## Cu2Sb-type MnAlGe [P4/nmm], -2% biaxial strain in the (110) plane
DFT (r2SCAN) results
atomic volume: 14.4 Å³/atom
observed: unstrained MnAlGe (P4/nmm): volume 15.15 Å³/atom (diffraction)

## Al4Pd3Fe [P4/mmm]
SCAN results
density of states within about 0.2 eV of the Fermi energy: 0.324 states/eV per atom

## ordered Cd0.25Hg0.25Zn0.5S [P-42m], +3.6% shear strain between [110] and [001]
PET-OMAD-S (machine-learned potential) results
remark: without LO-TO splitting
maximum zone-center phonon frequency (no LO-TO splitting): 303 1/cm

## 1T-VSe2 [P-3m1], -1.6% biaxial strain in the (0001) plane
MN15-L results
net spin moment: 0.36 μ_B/atom

## In2MnS2Se2 [P1], on the lattice of MnGa2S2Se2
DFT (PBEsol) results
remark: without LO-TO splitting
maximum zone-center phonon frequency (no LO-TO splitting): 338 1/cm

## In3Ga2P4Sb [Cm], +0.75% shear strain between [100] and [010]
r2SCANh results
calculated bandgap: 1.34 eV

## ordered BaSe0.75Te0.25 [Pmmm], on the lattice of Pb4Se3Te
hybrid DFT (HSE06) results
calculated bandgap: 1.99 eV

## ordered CaZnSi0.75Ge0.25 [Imm2]
PET-OMat-S (machine-learned potential) results
atomic volume: 21.3 Å³/atom